Crystal & Symmetry & Case & Functional & Remark & Result & experiment \\
\hline
ZnTiF6 & Fm-3m & - & HSE06 & without LO-TO splitting & highest-frequency Γ mode without LO–TO splitting 687 cm^-1 & - \\
tetragonal Hf2Si & I4/mcm & +2.4% biaxial strain in the (001) plane, other dimensions held & PET-OMAD-S (machine-learned potential) & - & energy relative to the unstrained structure 18.79 meV per atom; average in-plane stress (σ_xx + σ_yy)/2 (tensile > 0) 6.562 GPa & - \\
tetragonal PdNiCu4 & P4/mmm & - & HSE06 & - & E_f 0.0 eV/atom & - \\
rhombohedral ordered Cd0.75Hg0.25S & R3m & - & HSE06 & - & lowest optical phonon frequency at Γ (imaginary shown as negative) 27.27 cm^-1 & - \\
triclinic SiGe3S4Se4 & P1 & - & rVV10 & - & Hill-averaged shear modulus G_H 7.91 GPa; Young's modulus (Voigt–Reuss–Hill average) 20.65 GPa; highest zone-center phonon frequency of the computed cell 494.1 cm^-1; energy of mixing ΔE_mix (reference states: SiSSe and GeSSe, both in space group P21/c) 0.683 meV per atom; Poisson's ratio (Voigt–Reuss–Hill average) 0.305 & - \\
orthorhombic Ni2PdS4 & Cmmm & at 3 GPa & PET-MAD-S 1.6 (machine-learned potential) & - & lowest optical phonon frequency at Γ (imaginary shown as negative) 102.7 cm^-1 & - \\
C38-type MnAlGe & - & +1% uniaxial strain along [001] & PBEsol+SOC & - & electronic density of states near the Fermi level (within about 0.2 eV) 0.429 states/eV per atom; largest single-site spin moment (m_max) 2.161 μ_B; magnitude of the largest atomic orbital magnetic moment 0.023 μ_B & unstrained MnAlGe (P4/nmm): ordered moment 1.4 μB (powder, for Mn, neutron diffraction) \\
tetragonal Ca2Se3 & I41md & - & r2SCAN & - & ρ_calc 4.223 g/cm^3; mean nearest-neighbour distance 2.738 angstrom; cell parameter a 5.745 angstrom; c-axis lattice parameter 15.11 angstrom; Ca-site bond distance averaged over the first neighbor shell 3.231 angstrom & - \\
Ti2RhPt & P4/mmm & - & GAM & - & electronic density of states near the Fermi level (within about 0.4 eV) 1.159 states/eV per atom & - \\
tetragonal Sc4SiSe3 & I4/mmm & +2% uniaxial strain along [100] & LDA & - & electronic density of states near the Fermi level (within about 0.2 eV) 0.411 states/eV per atom; energy relative to the unstrained structure 4.883 meV per atom; uniaxial stress (tension positive) 4.023 GPa & - \\
tetragonal MoRu3Cu2 & P4/mmm & - & r2SCAN & - & electronic density of states near the Fermi level (within about 0.2 eV) 1.332 states/eV per atom; intraband plasma frequency ω_p (isotropic average) 6.207 eV; ω_p (basal plane) 6.897 eV; c-axis Drude plasma frequency 4.522 eV; direction-averaged ρλ 5.531 10⁻¹⁶ Ω m²; basal-plane resistivity scaling figure of merit (ρ_0λ) 4.563 10⁻¹⁶ Ω m² & - \\
Ba2NiSeO6 & Fm-3m & - & PBEsol & not the ground state & ρ_calc 6.854 g/cm^3; mean nearest-neighbour distance 2.078 angstrom; cell parameter a 7.898 angstrom; average distance from the Ni site to its 6 nearest neighbors 2.075 angstrom & - \\
rhombohedral La2RuTe & R-3m & - & PET-OMat-S (machine-learned potential) & - & bulk elastic modulus 59 GPa & - \\
tetragonal Ag2CdSe4 & I41/a & - & PBEsol & doubtful: the cell's symmetry or starting geometry may have kept it from a lower structure; without LO-TO splitting & highest-frequency Γ mode without LO–TO splitting 243 cm^-1 & - \\
Ca2Al2Se5 & P-3m1 & +0.5% biaxial strain in the (0001) plane & HSE06+D3 & without LO-TO splitting & highest-frequency Γ mode without LO–TO splitting 475 cm^-1 & - \\
Pb4SnSTe4 & R-3m & +2% biaxial strain in the (10-10) plane, other dimensions held & PBEsol & - & energy relative to the unstrained structure 8.334 meV per atom; average in-plane stress (σ_xx + σ_yy)/2 (tensile > 0) 2.034 GPa & - \\
rhombohedral MgCN2 & R-3m & -2% uniaxial strain along [11-20] & PBEsol & doubtful & phonon thermal conductivity along the c-axis at room temperature 28.00 W/(m·K) & - \\
monoclinic PbSnS2 & P21/m & - & LDA & - & atomic volume 23 Å³/atom & - \\
cubic HfIr3 & Pm-3m & - & r2SCAN & - & electronic density of states near the Fermi level (within about 0.4 eV) 0.674 states/eV per atom; Hill-averaged shear modulus G_H 169.4 GPa; Young's modulus (Voigt–Reuss–Hill average) 428.6 GPa; elastic constant C11 453.6 GPa; elastic constant C12 229.3 GPa; elastic constant C44 223.4 GPa & - \\
triclinic SrCl4 & P-1 & - & HLE16 & doubtful & directional harmonic mean hole mass ⟨1/m_h*⟩⁻¹ 2.062 m0 & - \\
Na2CdSnS4 & I-4 & - & r2SCAN & - & atomic volume 27 Å³/atom & - \\
tetragonal RbAg2H2F & I4/mmm & - & HSE06 & without LO-TO splitting & highest-frequency Γ mode without LO–TO splitting 1398 cm^-1 & - \\
LuIr4Au & F-43m & - & PBEsol & without LO-TO splitting & highest-frequency Γ mode without LO–TO splitting 263 cm^-1 & - \\
tetragonal MgIn2SnN4 & I-42m & - & AFQMC & - & atomisation energy per atom 3.991 eV/atom & - \\